HSE06 predicts that zinc fluorozirconate (R-3, #148) (uniaxially strained by +0.8% along [0001]) has a theoretical band gap of 8.78 eV.

revTPSS predicts that In2ZnZrN4 (Pm) has a mean electron effective mass of 0.15 electron masses.

LDA predicts that ordered ZnSe0.25Te0.75 (P4/mmm, #123) has a volume of 20.8 Å³ per atom.

PBEsol+D3 predicts that LuInB2O6 (R-3, #148) has a theoretical band gap of 3.74 eV.

HSE06 gives potassium indium sulfide (KInS) (Pnma, #62) a theoretical band gap of 0.00 eV.

SCAN gives the In-Zn-Ga-Al compound InZnGaAl2 (I4mm, #107) a density of states within about 0.2 eV of the Fermi level of 0.333 states/eV per atom.

PBEsol gives magnesium cadmium zinc selenide (MgCd2Zn2Se5) (Imm2, #44) a lowest optical phonon at the zone centre (negative if imaginary) of 34.28 cm⁻¹.

Tersoff (force field) predicts that GaN (R3m) (at 2.5 GPa) has a volume of 11.2 Å³ per atom. Experiment gives GaN (P63mc) at ambient pressure a volume of 11.52 Å³/atom (diffraction).